First-principles data

GFN1-xTB (tight binding) predicts that anatase (TiO2) (-2% biaxial strain in the (100) plane) has an energy relative to the unstrained cell of 3.538 meV/atom and a mean in-plane stress, positive in tension of -3.064 GPa.
optB88-vdW gives Zn3Pt3Sb2 (space group #25) (at 2 GPa) (remark: doubtful: it relaxed to a cell whose proportions differ from the given one's by over 8%) a calculated band gap of 0.0 eV.
HSE06@PBE predicts that ordered Mg0.75Cd0.25F2 (space group #221) has a calculated smallest direct gap of 6.891 eV.
PBE+D3(BJ) predicts that SnCdTe2 (space group R3m) (+3% shear strain between [1-100] and [11-20]) has a mean distance to the nearest neighbour of 2.838 Å, a shortest distance from Sn to its first shell of neighbours of 2.865 Å and a longest distance from Sn to its first shell of neighbours of 2.976 Å.
DFT-PBEsol gives Hf2GeSiO8 (space group #119) (+4.5% shear strain between [110] and [001]) an energy relative to the unstrained cell of 6.783 meV/atom and a shear stress of 4.299 GPa.
DFT-PBEsol gives B2 AlSc (space group #221) a density of states within about 0.2 eV of the Fermi level of 0.408 states/eV per atom, a mean Fermi velocity of 4.488 10⁵ m/s, a Drude plasma energy (mean over directions) of 3.481 eV and a resistivity times mean free path, ρλ (mean over directions) of 20.06 10⁻¹⁶ Ω m².
As measured, unstrained Hg3Bi2S2Cl8 (C2/m) has a volume of 26.40 Å³/atom (293 K, diffraction). r²SCAN+D3(BJ) gives Hg3Bi2S2Cl8 (space group C2/m) (-2% biaxial strain in the (001) plane) a volume of 26 Å³ per atom.
revPBE gives Cu7InO4 (space group #12) a hole mass (harmonic mean over directions) of 1.493 m_e.
PET-OMat-S (machine-learned potential) gives Pb3Cd3S2Se4 (space group P4mm) a lowest optical phonon at the zone centre (negative if imaginary) of -75.10 cm⁻¹.
DFT-PBE gives a two-dimensional structure of Hf3S4Se2 (+1.5% biaxial strain in its plane) an electron affinity of 5.0 eV.
DFT-PBE predicts that Al2GaInO6 (space group #146) (+1.6% biaxial strain in the (0001) plane, other dimensions held) has a calculated smallest direct gap of 2.803 eV.
SevenNet-0 (machine-learned potential) predicts that Cd2Mg6CN (space group #123) (remark: without LO-TO splitting) has a highest zone-center phonon of 531 cm⁻¹.
DFT (LDA) gives Nb2TaBaO6 (space group #38) a density of states within about 0.2 eV of the Fermi level of 0.326 states/eV per atom.
DFT-r2SCAN predicts that Zn2MgO3 (space group #156) (P3m1 order with 33% unlike pairs) has a formation energy of -2.0 eV per atom.
DFT-PBEsol predicts that NbTiCN (space group #123) has a volume of 10 Å³ per atom.
PBE+D3(BJ) gives CdZnCl4 (space group C2/m) a shear modulus (Hill average) of 10.72 GPa and a Young's modulus (Hill average) of 27.72 GPa.
DFT-PBEsol predicts that B2 W0.5Mo0.5 (-1.5% uniaxial strain along [111]) has a lowest optical phonon at the zone centre (negative if imaginary) of 186.0 cm⁻¹.
MACE-MPA-0 (machine-learned potential) gives NbTaO5 (space group #6) (+3% uniaxial strain along [001]) a volume of 14 Å³ per atom.
optB86b-vdW predicts that RuZrSr2O6 (space group #53) (remark: doubtful: it includes the strain energy of another functional's geometry) has a formation energy of -2.8 eV per atom.
DFT-PBE gives Ni2LuB2C (space group #139) (-0.5% biaxial strain in the (110) plane) a volume of 11 Å³ per atom.
Measurements on unstrained HfS2 (P-3m1) find a band gap of 2.0 eV (indirect). HSE06@PBE predicts that 1T-HfS2 (space group #164) (+2% biaxial strain in the (0001) plane, other dimensions held) has a calculated band gap of 1.9 eV.
DFT (LDA) predicts that Zr2Hf2S3Se5 (space group #156) (+2% biaxial strain in the (0001) plane) (remark: doubtful: the gap is so narrow that the bands may be inverted) has a hole mass (harmonic mean over directions) of 0.495 m_e.
Experimentally, NaF (Fm-3m) at ambient pressure has a volume of 12.44 Å³/atom (303 K, diffraction). DFT-PBEsol gives rock-salt NaF (space group Fm-3m) (at 4 GPa) a volume of 12 Å³ per atom.
DFT-PBE predicts that a sheet of TiSnSSe3 (+2% uniaxial strain along a shortest lattice vector) has a lattice constant a of 3.714 Å, a lattice constant b of 6.554 Å, a mean distance to the nearest neighbour of 2.545 Å, a height between the outermost atoms of 3.105 Å, a shortest distance from Sn to its first shell of neighbours of 2.649 Å and a longest distance from Sn to its first shell of neighbours of 2.842 Å.